Relaxed structures from a DFT study of vanadium (V, which isn't a vacancy) on Ta's site in Ta3N5 (Cmcm)

They can include metastable forms and reference structures, such as a clean host or a free molecule. Learned potentials proposed many of the starting structures, and made any amorphous part.

A periodic cell (N50Ta29V, charge +3, net moment 1 μB), relaxed in DD-RSH-CAM with forces of up to 0.19 eV/Å left:
80
Lattice="0 -10.2616 0 0 0 10.2984 -9.6807 -5.1308 0" pbc="T T T"
Ta -7.702 -11.649 0.605
Ta -3.878 -11.635 0.638
Ta -5.796 -6.507 0.64
Ta -1.97 -6.52 0.61
N -9.679 -12.251 0.742
Ta -9.675 -6.532 0.688
N -5.815 -12.263 0.78
N -7.743 -7.12 0.775
N -3.865 -7.131 0.778
N -1.94 -1.991 0.779
N -7.688 -9.817 1.237
N -3.85 -9.794 1.237
N -0.003 -9.778 1.202
N -5.832 -4.664 1.236
N -2 -4.685 1.236
Ta -0.007 -8.175 2.437
N -9.679 -7.658 2.514
N -7.765 -12.707 2.611
Ta -7.658 -8.319 2.552
Ta -3.866 -8.277 2.585
N -5.784 -7.609 2.568
N -1.918 -7.569 2.602
Ta -5.837 -3.151 2.586
Ta -2.039 -3.185 2.551
N -3.902 -2.477 2.576
N -0.001 -9.972 3.872
N -7.731 -9.776 3.97
N -3.853 -9.784 3.958
N -5.832 -4.654 3.959
N -1.931 -4.644 3.966
N -5.802 -12.237 4.389
N -7.715 -7.122 4.356
N -3.878 -7.109 4.384
N -0.003 -7.142 4.443
Ta -9.678 -6.845 4.356
N -1.963 -1.99 4.359
Ta -7.685 -11.632 4.563
Ta -3.875 -11.637 4.556
Ta -5.798 -6.504 4.564
Ta -1.988 -6.495 4.559
N -9.68 -15.149 5.096
Ta -7.712 -8.883 5.798
Ta -3.856 -8.894 5.779
Ta -5.822 -3.763 5.785
Ta -1.966 -3.752 5.798
N -7.724 -13.364 5.946
N -5.804 -8.279 5.938
V -0.003 -8.272 5.91
N -3.868 -3.151 5.933
N -1.948 -8.235 5.952
N -9.674 -8.125 5.972
N -7.733 -10.713 6.396
N -3.848 -10.744 6.381
N -5.819 -5.615 6.384
N -1.96 -5.583 6.394
N -9.676 -12.871 7.724
Ta -7.662 -12.254 7.737
Ta -3.861 -12.265 7.745
Ta -5.794 -7.137 7.748
Ta -1.999 -7.122 7.741
N -5.782 -12.961 7.751
N -7.724 -7.85 7.786
N -3.887 -7.827 7.759
N -1.946 -2.711 7.776
Ta -9.671 -7.303 7.974
N -9.675 -5.64 8.99
N -3.868 -10.758 9.104
N -7.673 -10.743 9.104
N -5.805 -5.628 9.104
N -1.991 -5.61 9.105
N -7.755 -13.424 9.519
N -1.916 -8.294 9.522
Ta 0 -8.902 9.629
N -9.677 -8.338 9.595
N -5.775 -8.296 9.567
N -3.896 -3.164 9.562
Ta -7.652 -8.906 9.704
Ta -3.853 -8.911 9.695
Ta -5.826 -3.782 9.694
Ta -2.025 -3.775 9.709

A periodic cell (N50Ta29V, charge +1, net moment 1 μB), relaxed in DD-RSH-CAM with forces of up to 0.26 eV/Å left:
80
Lattice="0 -10.2616 0 0 0 10.2984 -9.6807 -5.1308 0" pbc="T T T"
Ta -7.738 -11.679 0.635
Ta -3.88 -11.646 0.632
Ta -5.793 -6.516 0.635
Ta -1.934 -6.547 0.635
Ta -9.676 -6.532 0.663
N -5.819 -12.267 0.768
N -0.001 -7.179 0.772
N -7.741 -7.128 0.758
N -3.862 -7.134 0.768
N -1.942 -1.997 0.761
N -7.721 -9.822 1.233
N -3.857 -9.801 1.231
N -0.002 -9.819 1.211
N -5.825 -4.671 1.23
N -1.968 -4.689 1.233
Ta -7.681 -8.303 2.549
N -0.001 -2.492 2.5
N -7.757 -12.697 2.587
Ta -3.864 -8.274 2.584
Ta -0.013 -8.287 2.606
N -5.789 -7.605 2.555
N -1.928 -7.565 2.587
Ta -2.02 -3.169 2.551
Ta -5.844 -3.146 2.589
N -3.899 -2.471 2.56
N -9.679 -15.019 3.931
N -3.861 -9.781 3.948
N -5.825 -4.651 3.949
N -7.738 -9.779 3.955
N -1.933 -4.646 3.953
N -7.715 -7.143 4.335
Ta -9.676 -6.713 4.341
N -1.966 -2.01 4.339
N -5.798 -12.231 4.377
N -3.884 -7.1 4.372
N -0.004 -7.131 4.411
Ta -3.869 -11.631 4.548
Ta -7.719 -11.636 4.57
Ta -5.806 -6.498 4.557
Ta -1.959 -6.501 4.567
N -0.001 -10.134 5.349
Ta -7.727 -8.861 5.772
Ta -3.845 -8.879 5.777
Ta -5.835 -3.747 5.784
Ta -1.952 -3.728 5.771
N -7.698 -13.323 5.938
V -0.001 -8.481 5.875
N -5.808 -8.278 5.928
N -1.98 -8.186 5.941
N -9.675 -8.077 5.948
N -3.865 -3.151 5.928
N -7.769 -10.696 6.395
N -3.839 -10.742 6.375
N -5.831 -5.612 6.377
N -1.915 -5.563 6.394
N -9.677 -12.919 7.731
Ta -7.702 -12.261 7.722
Ta -3.862 -12.268 7.739
Ta -5.794 -7.14 7.744
Ta -1.958 -7.129 7.72
N -5.787 -12.958 7.752
N -7.724 -7.851 7.774
N -3.885 -7.825 7.758
N -1.947 -2.707 7.768
Ta -9.672 -7.294 7.95
N -9.677 -5.649 8.99
N -7.697 -10.759 9.102
N -3.871 -10.758 9.096
N -5.805 -5.629 9.095
N -1.971 -5.627 9.103
N -7.753 -13.431 9.528
N -1.922 -8.299 9.528
N -9.678 -8.36 9.56
N -5.782 -8.306 9.559
N -3.892 -3.176 9.555
Ta -7.665 -8.934 9.7
Ta -3.855 -8.907 9.692
Ta -0.001 -8.895 9.668
Ta -5.827 -3.778 9.692
Ta -2.017 -3.804 9.706

A periodic cell (N50Ta29V), relaxed in DD-RSH-CAM with forces of up to 0.23 eV/Å left:
80
Lattice="0 -10.2616 0 0 0 10.2984 -9.6807 -5.1308 0" pbc="T T T"
Ta -7.726 -11.631 0.605
Ta -3.865 -11.634 0.607
Ta -9.678 -6.486 0.641
Ta -5.808 -6.502 0.607
Ta -1.949 -6.498 0.606
N -5.801 -12.244 0.763
N -7.749 -7.111 0.77
N -3.881 -7.114 0.762
N -0.002 -7.096 0.765
N -1.932 -1.98 0.77
N -7.742 -9.776 1.216
N -3.868 -9.785 1.21
N -5.816 -4.653 1.211
N -1.946 -4.645 1.217
N -0.001 -9.777 1.252
Ta -0.012 -8.201 2.549
N -7.738 -12.699 2.56
Ta -7.745 -8.252 2.578
Ta -3.88 -8.261 2.577
N -5.81 -7.579 2.578
N -1.949 -7.567 2.56
Ta -5.825 -3.129 2.577
Ta -1.96 -3.123 2.58
N -3.876 -2.448 2.58
N -0.002 -2.398 2.604
N -7.75 -9.776 3.942
N -3.866 -9.795 3.928
N -5.812 -4.665 3.928
N -1.928 -4.645 3.941
N -9.679 -14.852 4.023
N -0.001 -7.073 4.318
N -5.828 -12.261 4.396
N -7.745 -7.099 4.388
N -3.856 -7.13 4.395
N -1.939 -1.966 4.388
Ta -7.78 -11.649 4.543
Ta -3.89 -11.643 4.537
Ta -5.789 -6.512 4.535
Ta -1.899 -6.518 4.541
Ta 0 -1.385 4.526
V -0.003 -9.04 5.673
Ta -7.734 -8.885 5.762
Ta -3.82 -8.897 5.768
Ta -5.861 -3.765 5.767
Ta -1.944 -3.755 5.764
N -7.839 -13.464 5.9
N -5.796 -8.305 5.915
N -1.832 -8.334 5.894
N -9.677 -8.192 5.917
N -3.877 -3.173 5.915
N -3.869 -10.751 6.363
N -7.776 -10.744 6.366
N -5.814 -5.621 6.361
N -1.904 -5.614 6.364
N 0.001 -0.346 6.38
N -5.826 -12.976 7.698
Ta -7.779 -12.297 7.696
Ta -3.873 -12.287 7.714
N -7.741 -7.802 7.723
N -3.846 -7.844 7.697
Ta -5.78 -7.156 7.713
Ta -1.872 -7.165 7.697
N -1.93 -2.673 7.722
N -9.675 -12.935 7.793
Ta -9.665 -7.127 7.771
N -7.743 -10.742 9.076
N -3.874 -10.749 9.076
N -9.676 -5.599 9.096
N -5.798 -5.619 9.074
N -1.927 -5.612 9.075
N -7.736 -13.409 9.543
N -9.679 -8.272 9.516
N -5.803 -8.287 9.521
N -1.938 -8.28 9.541
N -3.873 -3.157 9.522
Ta -7.741 -8.897 9.676
Ta -3.869 -8.894 9.673
Ta -0.002 -8.864 9.674
Ta -5.815 -3.765 9.672
Ta -1.944 -3.767 9.675

A periodic cell (N50Ta29V, charge -1, net moment 1 μB), relaxed in DD-RSH-CAM with forces of up to 0.28 eV/Å left:
80
Lattice="0 -10.2616 0 0 0 10.2984 -9.6807 -5.1308 0" pbc="T T T"
Ta -7.733 -11.631 0.604
Ta -3.865 -11.639 0.61
Ta -9.678 -6.499 0.629
Ta -5.807 -6.511 0.611
Ta -1.938 -6.503 0.61
N -5.805 -12.244 0.764
N -7.747 -7.111 0.767
N -3.877 -7.114 0.762
N 0 -7.106 0.768
N -1.937 -1.98 0.77
N -7.752 -9.783 1.218
N -3.876 -9.788 1.214
N -0.001 -9.785 1.243
N -5.81 -4.657 1.213
N -1.937 -4.653 1.217
N -7.744 -12.705 2.571
Ta -7.766 -8.26 2.577
Ta -3.888 -8.261 2.575
Ta -0.013 -8.243 2.565
N -5.813 -7.581 2.573
N -1.945 -7.576 2.568
Ta -5.823 -3.128 2.576
Ta -1.943 -3.128 2.581
N -3.875 -2.449 2.576
N -0.004 -2.445 2.574
N -7.749 -9.793 3.939
N -3.863 -9.794 3.927
N -5.816 -4.663 3.926
N -1.93 -4.664 3.938
N -9.67 -14.887 3.981
N -5.813 -12.258 4.387
N -7.744 -7.112 4.383
N -3.871 -7.125 4.386
N -0.002 -7.124 4.374
N -1.937 -1.982 4.384
Ta -7.758 -11.666 4.547
Ta -3.869 -11.643 4.533
Ta -5.808 -6.508 4.534
Ta -1.92 -6.533 4.549
Ta -9.676 -6.488 4.589
V -0.008 -8.922 5.639
Ta -7.731 -8.899 5.758
Ta -3.829 -8.893 5.77
Ta -5.847 -3.759 5.773
Ta -1.941 -3.766 5.76
N -7.774 -13.429 5.913
N -9.672 -8.273 5.914
N -5.796 -8.301 5.918
N -1.897 -8.3 5.918
N -3.87 -3.17 5.914
N -3.861 -10.753 6.363
N -7.75 -10.75 6.372
N -5.815 -5.622 6.363
N -1.922 -5.619 6.37
N -0.003 -0.446 6.355
N -5.803 -12.978 7.711
Ta -7.76 -12.304 7.694
Ta -3.857 -12.285 7.713
N -7.738 -7.816 7.724
N -3.863 -7.848 7.719
Ta -5.791 -7.154 7.715
Ta -1.888 -7.171 7.702
Ta -9.666 -7.091 7.694
N -1.926 -2.683 7.719
N -9.673 -12.927 7.789
N -7.74 -10.746 9.078
N -3.872 -10.749 9.076
N -9.677 -5.602 9.093
N -5.795 -5.617 9.076
N -1.928 -5.615 9.079
N -7.731 -13.42 9.54
N -9.678 -8.274 9.525
N -5.809 -8.287 9.531
N -1.939 -8.291 9.541
N -3.863 -3.156 9.529
Ta -7.758 -8.894 9.667
Ta -3.876 -8.893 9.672
Ta 0 -8.878 9.666
Ta -5.807 -3.764 9.675
Ta -1.926 -3.765 9.671

A periodic cell (N50Ta29V, charge -2, net moment 2 μB), relaxed in DD-RSH-CAM with forces of up to 0.15 eV/Å left:
80
Lattice="0 -10.2616 0 0 0 10.2984 -9.6807 -5.1308 0" pbc="T T T"
Ta -7.746 -11.637 0.607
Ta -3.865 -11.639 0.615
Ta -9.677 -6.5 0.62
Ta -5.805 -6.509 0.617
Ta -1.923 -6.507 0.607
N 0 -7.105 0.75
N -5.806 -12.244 0.764
N -7.744 -7.107 0.767
N -3.874 -7.112 0.762
N -1.938 -1.977 0.767
N -7.75 -9.788 1.22
N -3.884 -9.786 1.216
N 0.001 -9.784 1.206
N -5.801 -4.655 1.216
N -1.937 -4.657 1.22
N -7.738 -12.708 2.574
Ta -7.771 -8.26 2.58
Ta -3.889 -8.252 2.574
Ta -0.013 -8.271 2.607
N -5.814 -7.57 2.568
N -1.945 -7.581 2.57
Ta -5.816 -3.12 2.579
Ta -1.934 -3.128 2.583
N -0.002 -2.477 2.553
N -3.869 -2.435 2.572
N -7.726 -9.788 3.939
N -3.867 -9.781 3.928
N -0.003 -9.778 3.896
N -5.81 -4.65 3.929
N -1.956 -4.657 3.938
N -5.797 -12.246 4.375
N -7.748 -7.102 4.375
N -3.886 -7.111 4.372
N -0.002 -7.067 4.351
N -1.931 -1.976 4.379
Ta -3.857 -11.63 4.536
Ta -5.818 -6.496 4.539
Ta -7.757 -11.667 4.551
Ta -1.923 -6.533 4.553
Ta -9.675 -6.432 4.587
V -0.004 -8.855 5.715
Ta -7.744 -8.898 5.752
Ta -3.846 -8.874 5.768
Ta -1.933 -3.762 5.752
Ta -5.834 -3.741 5.774
N -7.726 -13.377 5.914
N -9.675 -8.329 5.918
N -5.804 -8.277 5.917
N -1.952 -8.247 5.916
N -3.868 -3.145 5.916
N -7.737 -10.739 6.377
N -3.858 -10.739 6.366
N -9.673 -5.641 6.372
N -5.82 -5.608 6.366
N -1.935 -5.607 6.374
N -5.793 -12.971 7.727
Ta -7.756 -12.295 7.693
Ta -3.854 -12.277 7.717
N -7.74 -7.823 7.729
N -3.884 -7.84 7.734
Ta -1.899 -7.166 7.694
Ta -9.67 -7.111 7.676
Ta -5.804 -7.147 7.72
N -1.933 -2.689 7.725
N -9.677 -12.906 7.788
N -7.734 -10.744 9.083
N -3.875 -10.741 9.08
N -9.679 -5.612 9.086
N -5.799 -5.611 9.079
N -1.94 -5.615 9.08
N -7.729 -13.422 9.535
N -5.814 -8.28 9.537
N -1.944 -8.293 9.534
N 0 -3.166 9.546
N -3.863 -3.15 9.535
Ta -7.764 -8.894 9.675
Ta -3.882 -8.886 9.675
Ta -0.002 -8.885 9.658
Ta -5.805 -3.759 9.679
Ta -1.927 -3.77 9.677

A periodic cell (N50Ta29V, charge -3, net moment 3 μB), relaxed in DD-RSH-CAM with forces of up to 0.23 eV/Å left:
80
Lattice="0 -10.2616 0 0 0 10.2984 -9.6807 -5.1308 0" pbc="T T T"
Ta -3.866 -11.65 0.621
Ta -7.741 -11.636 0.611
Ta -5.804 -6.507 0.613
Ta -1.915 -6.504 0.614
Ta 0 -1.377 0.62
N -0.004 -7.107 0.739
N -5.813 -12.25 0.759
N -7.736 -7.104 0.774
N -3.873 -7.113 0.765
N -1.934 -1.978 0.773
N -7.746 -9.787 1.222
N -3.889 -9.788 1.22
N -0.002 -9.784 1.208
N -1.934 -4.653 1.22
N -5.797 -4.65 1.218
N -7.747 -12.703 2.577
Ta -7.772 -8.256 2.574
Ta -3.885 -8.251 2.576
Ta -0.008 -8.274 2.611
N -9.677 -7.606 2.558
N -5.809 -7.568 2.574
N -1.943 -7.573 2.568
Ta -5.819 -3.116 2.573
Ta -1.938 -3.12 2.583
N -3.87 -2.432 2.578
N -7.74 -9.786 3.937
N -3.875 -9.785 3.928
N -0.01 -9.776 3.892
N -1.966 -4.654 3.937
N -5.815 -4.649 3.93
N -5.801 -12.248 4.386
N -7.742 -7.098 4.376
N -3.881 -7.113 4.373
N -0.005 -7.07 4.367
N -1.923 -1.974 4.381
Ta -7.751 -11.669 4.55
Ta -3.859 -11.634 4.535
Ta -5.813 -6.501 4.537
Ta -1.916 -6.531 4.555
Ta -9.674 -6.425 4.59
Ta -7.749 -8.902 5.749
V -0.009 -8.85 5.723
Ta -3.851 -8.874 5.771
Ta -1.932 -3.763 5.755
Ta -5.83 -3.74 5.769
N -7.736 -13.382 5.914
N -9.673 -8.333 5.909
N -5.803 -8.274 5.91
N -1.953 -8.25 5.913
N -3.873 -3.147 5.91
N -7.725 -10.741 6.379
N -3.853 -10.739 6.366
N -9.667 -5.636 6.376
N -5.808 -5.607 6.366
N -1.925 -5.607 6.376
N -5.8 -12.967 7.727
Ta -7.757 -12.305 7.691
Ta -3.851 -12.281 7.717
N -7.734 -7.825 7.73
N -3.882 -7.84 7.731
Ta -1.903 -7.17 7.701
Ta -9.668 -7.113 7.678
Ta -5.805 -7.147 7.717
N -1.932 -2.689 7.72
N -0.003 -7.789 7.775
N -7.739 -10.744 9.08
N -3.874 -10.748 9.079
N -5.801 -5.61 9.079
N -1.936 -5.612 9.079
N -0.001 -0.488 9.085
N -7.739 -13.428 9.525
N -9.676 -8.291 9.547
N -5.806 -8.277 9.542
N -1.947 -8.296 9.53
N -3.867 -3.146 9.531
Ta -7.767 -8.892 9.663
Ta -3.888 -8.893 9.681
Ta -0.003 -8.888 9.662
Ta -1.927 -3.757 9.669
Ta -5.806 -3.75 9.673

A periodic cell (N50Ta29V, charge -4), relaxed in DD-RSH-CAM with forces of up to 0.14 eV/Å left:
80
Lattice="0 -10.2616 0 0 0 10.2984 -9.6807 -5.1308 0" pbc="T T T"
Ta -7.738 -11.642 0.616
Ta -3.847 -11.635 0.621
Ta -5.795 -6.519 0.607
Ta -1.91 -6.511 0.645
N -9.67 -12.225 0.749
Ta -9.667 -6.483 0.658
N -5.792 -12.246 0.773
N -7.737 -7.103 0.769
N -3.874 -7.123 0.768
N -1.938 -1.98 0.769
N -9.628 -14.901 1.212
N -7.72 -9.783 1.225
N -3.873 -9.787 1.234
N -5.792 -4.66 1.226
N -1.915 -4.657 1.231
N -7.716 -12.684 2.582
Ta -7.774 -8.251 2.585
Ta -3.886 -8.248 2.603
N -9.679 -7.619 2.551
N -1.946 -7.577 2.568
N -5.803 -7.545 2.584
Ta -5.811 -3.12 2.586
Ta -1.925 -3.13 2.619
N -3.864 -2.415 2.584
Ta -0.013 -8.256 2.651
N -7.72 -9.783 3.934
N -3.894 -9.789 3.933
N -0.023 -9.796 3.85
N -5.817 -4.654 3.931
N -1.998 -4.66 3.937
N -9.671 -12.12 4.34
N -5.793 -12.253 4.402
N -7.754 -7.08 4.399
N -3.87 -7.12 4.404
N -1.917 -1.958 4.406
Ta -3.859 -11.629 4.541
Ta -5.816 -6.5 4.527
Ta -7.749 -11.661 4.568
Ta -1.914 -6.538 4.609
Ta -9.667 -6.42 4.662
V -0.005 -8.867 5.595
Ta -7.74 -8.899 5.736
Ta -3.824 -8.878 5.801
Ta -5.834 -3.755 5.796
Ta -1.932 -3.767 5.75
N -7.759 -13.415 5.9
N -9.674 -8.349 5.931
N -5.812 -8.28 5.917
N -1.912 -8.306 5.914
N -3.863 -3.158 5.916
N -7.693 -10.74 6.395
N -3.85 -10.744 6.383
N -9.645 -5.592 6.422
N -5.779 -5.613 6.382
N -1.921 -5.615 6.403
N -5.799 -12.99 7.728
Ta -7.756 -12.301 7.684
Ta -3.849 -12.288 7.728
N -3.88 -7.879 7.731
Ta -5.797 -7.159 7.717
Ta -1.875 -7.174 7.712
Ta -9.662 -7.096 7.676
N -1.933 -2.699 7.732
N -9.67 -12.887 7.82
N -7.738 -7.818 7.753
N -7.745 -10.747 9.085
N -3.876 -10.748 9.087
N -5.796 -5.615 9.082
N -1.969 -5.626 9.096
N -0.033 -0.493 9.103
N -5.807 -8.284 9.541
N -3.865 -3.156 9.541
N -7.72 -13.422 9.551
N -1.942 -8.304 9.552
N 0.001 -3.174 9.561
Ta -7.768 -8.9 9.67
Ta -3.877 -8.886 9.702
Ta -0.002 -8.896 9.656
Ta -5.813 -3.765 9.698
Ta -1.922 -3.775 9.688

A periodic cell (N50Ta29V, charge -4, net moment 2 μB), relaxed in DD-RSH-CAM with forces of up to 0.17 eV/Å left:
80
Lattice="0 -10.2616 0 0 0 10.2984 -9.6807 -5.1308 0" pbc="T T T"
Ta -3.86 -11.667 0.617
Ta -7.739 -11.624 0.623
Ta -5.805 -6.512 0.614
Ta -1.904 -6.497 0.616
Ta -0.002 -1.384 0.646
N -0.003 -7.107 0.746
N -5.817 -12.247 0.755
N -7.723 -7.102 0.791
N -3.86 -7.111 0.788
N -1.931 -1.982 0.786
N -9.675 -14.919 1.217
N -7.714 -9.781 1.231
N -3.894 -9.796 1.228
N -1.94 -4.65 1.235
N -5.784 -4.646 1.229
Ta -9.679 -13.405 2.63
N -7.75 -12.71 2.588
Ta -7.769 -8.256 2.584
Ta -3.872 -8.242 2.584
N -9.666 -7.619 2.562
N -5.796 -7.559 2.597
N -1.931 -7.576 2.578
Ta -5.818 -3.115 2.564
Ta -1.938 -3.116 2.609
N -3.871 -2.432 2.587
N -7.738 -9.79 3.947
N -3.863 -9.788 3.939
N -0.01 -9.784 3.901
N -5.814 -4.65 3.938
N -1.974 -4.647 3.951
N -9.68 -12.209 4.388
N -5.804 -12.242 4.396
N -7.732 -7.095 4.383
N -3.87 -7.112 4.376
N -1.913 -1.971 4.404
Ta -3.859 -11.642 4.524
Ta -5.802 -6.513 4.541
Ta -7.732 -11.671 4.56
Ta -1.9 -6.522 4.564
Ta -9.671 -6.44 4.602
V -0.013 -8.849 5.749
Ta -7.752 -8.894 5.752
Ta -3.847 -8.886 5.791
Ta -1.92 -3.751 5.799
Ta -5.822 -3.742 5.75
N -7.737 -13.393 5.934
N -9.661 -8.337 5.901
N -5.789 -8.271 5.903
N -1.948 -8.244 5.919
N -3.885 -3.148 5.917
N -7.708 -10.741 6.386
N -3.841 -10.747 6.377
N -9.665 -5.65 6.385
N -5.786 -5.607 6.381
N -1.914 -5.605 6.389
N -5.806 -12.965 7.747
Ta -7.754 -12.31 7.685
Ta -3.851 -12.296 7.721
N -7.721 -7.829 7.731
N -3.871 -7.841 7.738
Ta -1.908 -7.172 7.724
Ta -9.661 -7.126 7.701
Ta -5.8 -7.147 7.711
N -1.934 -2.709 7.725
N -0.003 -7.802 7.785
N -7.759 -10.742 9.094
N -3.859 -10.749 9.084
N -5.805 -5.608 9.089
N -1.918 -5.606 9.094
N -0.003 -0.498 9.096
N -7.744 -13.432 9.528
N -1.944 -8.296 9.538
N -3.868 -3.144 9.538
N -9.67 -8.295 9.566
N -5.79 -8.269 9.562
Ta -7.763 -8.888 9.65
Ta -3.893 -8.9 9.707
Ta -0.001 -8.891 9.674
Ta -5.8 -3.74 9.667
Ta -1.918 -3.738 9.694

A periodic cell (N50Ta29V, charge -4), relaxed in DD-RSH-CAM with forces of up to 0.11 eV/Å left:
80
Lattice="0 -10.2616 0 0 0 10.2984 -9.6807 -5.1308 0" pbc="T T T"
Ta -7.749 -11.648 0.604
Ta -3.859 -11.645 0.616
Ta -9.673 -6.507 0.639
Ta -5.799 -6.519 0.605
Ta -1.918 -6.519 0.622
N -9.679 -12.242 0.745
N -5.805 -12.246 0.763
N -7.739 -7.111 0.765
N -3.873 -7.121 0.762
N -1.939 -1.978 0.764
N -9.674 -14.909 1.212
N -7.751 -9.79 1.217
N -3.89 -9.785 1.22
N -5.814 -4.652 1.218
N -1.93 -4.66 1.223
N -7.738 -12.696 2.586
Ta -7.767 -8.251 2.563
Ta -0.009 -8.266 2.617
Ta -3.882 -8.238 2.572
N -9.679 -7.606 2.568
N -5.809 -7.559 2.59
N -1.938 -7.577 2.585
Ta -5.817 -3.114 2.564
Ta -1.932 -3.122 2.582
N -3.868 -2.433 2.577
N -7.734 -9.787 3.933
N -3.884 -9.785 3.926
N -0.009 -9.776 3.892
N -5.815 -4.65 3.926
N -1.979 -4.654 3.935
N -5.796 -12.248 4.392
N -7.75 -7.096 4.388
N -3.879 -7.115 4.39
N -0.001 -7.065 4.387
N -1.924 -1.971 4.392
Ta -7.747 -11.665 4.543
Ta -3.861 -11.631 4.53
Ta -5.817 -6.503 4.522
Ta -1.917 -6.53 4.559
Ta -9.673 -6.432 4.596
Ta -7.751 -8.903 5.743
V -0.006 -8.852 5.722
Ta -3.852 -8.871 5.771
Ta -1.933 -3.762 5.752
Ta -5.827 -3.742 5.768
N -7.733 -13.386 5.914
N -9.677 -8.337 5.911
N -5.81 -8.277 5.906
N -1.952 -8.253 5.915
N -3.868 -3.15 5.911
N -7.715 -10.738 6.378
N -3.849 -10.738 6.365
N -9.663 -5.637 6.381
N -5.808 -5.607 6.365
N -1.929 -5.605 6.379
N -5.793 -12.97 7.718
Ta -7.755 -12.304 7.689
Ta -3.851 -12.279 7.722
N -7.742 -7.818 7.722
N -3.887 -7.838 7.72
Ta -1.905 -7.165 7.705
Ta -9.67 -7.111 7.689
Ta -5.807 -7.146 7.714
N -1.933 -2.688 7.715
N -0.001 -7.773 7.764
N -7.736 -10.745 9.077
N -3.87 -10.744 9.078
N -5.786 -5.612 9.076
N -1.945 -5.613 9.081
N -0.007 -0.487 9.088
N -7.736 -13.429 9.508
N -5.814 -8.283 9.522
N -1.95 -8.301 9.513
N -0.001 -3.163 9.544
N -3.866 -3.15 9.525
Ta -7.768 -8.892 9.664
Ta -3.888 -8.882 9.685
Ta -0.008 -8.885 9.662
Ta -1.933 -3.762 9.677
Ta -5.811 -3.749 9.682

A periodic cell (N50Ta29V, charge +2), relaxed in HSE06 with forces of up to 0.33 eV/Å left:
80
Lattice="0 -10.2616 0 0 0 10.2984 -9.6807 -5.1308 0" pbc="T T T"
Ta -7.728 -11.665 0.621
Ta -3.881 -11.646 0.632
Ta -5.794 -6.517 0.634
Ta -1.944 -6.534 0.622
Ta -9.675 -6.543 0.669
N -5.823 -12.267 0.77
N 0 -7.167 0.773
N -7.738 -7.129 0.76
N -3.857 -7.134 0.77
N -1.944 -1.999 0.763
N -7.713 -9.821 1.233
N -3.851 -9.8 1.232
N -0.002 -9.81 1.215
N -5.832 -4.67 1.231
N -1.974 -4.689 1.234
Ta -0.009 -8.247 2.547
N 0.001 -2.495 2.506
N -7.766 -12.696 2.6
Ta -7.675 -8.307 2.552
Ta -3.861 -8.272 2.58
N -5.785 -7.61 2.559
N -1.916 -7.561 2.597
Ta -2.023 -3.172 2.552
Ta -5.841 -3.144 2.584
N -3.901 -2.478 2.564
N 0 -9.911 3.933
N -3.856 -9.785 3.947
N -7.741 -9.781 3.958
N -5.828 -4.654 3.95
N -1.929 -4.649 3.956
N -7.717 -7.145 4.343
N -1.963 -2.012 4.344
N -5.797 -12.233 4.379
N -3.884 -7.105 4.376
N -0.003 -7.139 4.436
Ta -9.678 -6.739 4.35
Ta -3.868 -11.638 4.55
Ta -7.698 -11.632 4.571
Ta -5.809 -6.506 4.555
Ta -1.979 -6.499 4.566
N 0.001 -10.078 5.285
Ta -7.73 -8.868 5.778
Ta -3.858 -8.894 5.768
Ta -5.822 -3.76 5.776
Ta -1.951 -3.736 5.776
N -7.71 -13.342 5.936
V -0.001 -8.364 5.908
N -5.81 -8.282 5.929
N -1.967 -8.209 5.939
N -3.865 -3.153 5.928
N -9.677 -8.087 5.961
N -7.764 -10.704 6.395
N -3.845 -10.747 6.375
N -5.827 -5.617 6.376
N -1.926 -5.571 6.393
N -5.786 -12.961 7.748
N -9.678 -12.91 7.702
Ta -7.672 -12.261 7.726
Ta -3.858 -12.272 7.741
Ta -5.801 -7.144 7.742
Ta -1.993 -7.129 7.723
N -7.726 -7.853 7.778
N -3.888 -7.828 7.753
N -1.947 -2.71 7.773
Ta -9.673 -7.295 7.965
N -9.677 -5.644 9
N -7.689 -10.758 9.101
N -3.869 -10.761 9.099
N -5.806 -5.632 9.098
N -1.98 -5.626 9.101
N -7.76 -13.431 9.516
N -1.915 -8.3 9.517
N -9.679 -8.361 9.572
N -5.78 -8.308 9.56
N -3.895 -3.177 9.556
Ta -7.663 -8.927 9.7
Ta -3.854 -8.912 9.694
Ta -0.001 -8.904 9.672
Ta -5.827 -3.783 9.694
Ta -2.017 -3.796 9.707
